Simulation summary

Compound; Space group; Theory; Result; observed
Pd8TeSe2; C2/m, no. 12; r2SCAN; "palladium 4d occupation number per atom 9.3; centroid of the occupied Pd 4d PDOS (EF = 0) -2.71 eV; tellurium 5s occupation number per atom 1.8; centroid of the occupied Te 5s PDOS (EF = 0) -12.43 eV; tellurium 5p occupation number per atom 3.9; centroid of the occupied Te 5p PDOS (EF = 0) -5.03 eV"; -
eulytite-type Bi4Ge3O12; -; r2SCAN shifted to the HSE06 gap; "static refractive index n(0) 2.01; high-frequency dielectric constant 4.05; n at 589 nm 2.06; Abbe number (νd) 28; direct-transition absorption onset at α = 1 × 10⁴ cm⁻¹ 4.99 eV; calculated absorption threshold measured from the band-gap energy 0.03 eV"; refractive index = 2.097 (single crystal, at 633 nm), electronic permittivity = 4.33 (at room temperature, by infrared reflectivity, on a single crystal)
Al3Ni12Co; P4/mmm, no. 123; r2SCAN; "EFG tensor eigenvalue Vzz for Co -3.69 ×10²¹ V/m²; Co quadrupolar asymmetry parameter ηQ 0.00; magnitude of CQ(Co) 37.5 MHz; frequency of the uppermost Co NQR line 8.04 MHz"; -
Zn2Mg3Ca4; C2/m, no. 12; r2SCAN; bulk modulus K 25 GPa; -